Calculated properties

PBE gives Fe₃Zr₂Ge (#194) a unit-cell parameter a of 5.013 Å, a length of lattice vector c of 8.192 Å, a calculated density of 7.871 g/cm^3, a ⟨d_NN⟩ of 2.606 Å, a shortest bond length from Fe to its first coordination sphere of 2.415 Å and a largest Fe–ligand distance in the first coordination shell of 2.938 Å. In the lab, it shows a = 5.02, c = 8.169 Å (MgZn2 type).

PBEsol gives AlPtMo₆ (#115) a unit-cell parameter a of 4.938 Å, a length of lattice vector c of 9.907 Å, a calculated density of 10.97 g/cm^3 and a ⟨d_NN⟩ of 2.527 Å.

PBEsol gives Sc6FeSb2 (P-62m) (-3% biaxial strain in the (0001) plane) a unit-cell parameter a of 7.334 Å, a length of lattice vector c of 3.955 Å, a calculated density of 5.130 g/cm^3, a ⟨d_NN⟩ of 2.759 Å, a shortest bond length from Fe to its first coordination sphere of 2.604 Å and a largest Fe–ligand distance in the first coordination shell of 2.604 Å. In experiments on unstrained Sc6FeSb2 (P-62m), a = 7.587, c = 3.937 Å (diffraction).

PBE gives NiCoTe₂ (#164) (+1% uniaxial strain along [0001]) a unit-cell parameter a of 3.961 Å, a length of lattice vector c of 5.342 Å, a calculated density of 8.531 g/cm^3, a ⟨d_NN⟩ of 2.632 Å, a shortest bond length from Co to its first coordination sphere of 2.619 Å and a largest Co–ligand distance in the first coordination shell of 2.671 Å.

PBEsol predicts that Sc₃Y₂N₅ (#12) (+1.5% uniaxial strain along [100]) has a unit-cell parameter a of 11.01 Å, a lattice parameter b of 3.270 Å, a length of lattice vector c of 8.056 Å, a calculated density of 5.061 g/cm^3, a ⟨d_NN⟩ of 2.246 Å and a shortest bond length from Y to its first coordination sphere of 2.331 Å.

PBE predicts that Sn₄NiSm (#63) has a unit-cell parameter a of 4.274 Å, a lattice parameter b of 20.89 Å and a length of lattice vector c of 6.486 Å.

PBEsol predicts that MoW₂Si₆ (#12) (-0.75% biaxial strain in the (001) plane) has a unit-cell parameter a of 8.392 Å, a lattice parameter b of 3.181 Å, a length of lattice vector c of 9.629 Å, a calculated density of 8.814 g/cm^3, a ⟨d_NN⟩ of 2.579 Å and a shortest bond length from Mo to its first coordination sphere of 2.591 Å.

LDA predicts that Ni₃PdPt₄Si₈ (#6) (-2.4% biaxial strain in the (001) plane) has a unit-cell parameter a of 5.264 Å, a lattice parameter b of 3.372 Å, a length of lattice vector c of 11.92 Å, a calculated density of 10.10 g/cm^3, a ⟨d_NN⟩ of 2.328 Å and a shortest bond length from Ni to its first coordination sphere of 2.274 Å.

PBEsol predicts that FePt4Co3 (P-4m2) (+1.5% biaxial strain in the (001) plane) has a unit-cell parameter a of 3.797 Å, a length of lattice vector c of 7.313 Å, a calculated density of 15.96 g/cm^3, a ⟨d_NN⟩ of 2.581 Å, a shortest bond length from Co to its first coordination sphere of 2.541 Å and a largest Co–ligand distance in the first coordination shell of 2.716 Å.

PBE predicts that Hg₂SeTe (#156) has a unit-cell parameter a of 4.572 Å, a length of lattice vector c of 7.488 Å, a calculated density of 7.447 g/cm^3 and a ⟨d_NN⟩ of 2.760 Å.

r2SCAN gives Ga2AlN3 (Immm) (+1% uniaxial strain along [001]) a unit-cell parameter a of 2.949 Å, a lattice parameter b of 4.142 Å, a length of lattice vector c of 8.929 Å, a calculated density of 6.347 g/cm^3, a ⟨d_NN⟩ of 2.064 Å and a shortest bond length from N to its first coordination sphere of 2.056 Å.

r2SCAN predicts that NbTaNa₂O₆ (#5) has a unit-cell parameter a of 5.162 Å, a lattice parameter b of 9.657 Å, a length of lattice vector c of 5.515 Å, a calculated density of 5.136 g/cm^3, a ⟨d_NN⟩ of 2.037 Å and a conventional unit cell angle β of 102.0 °.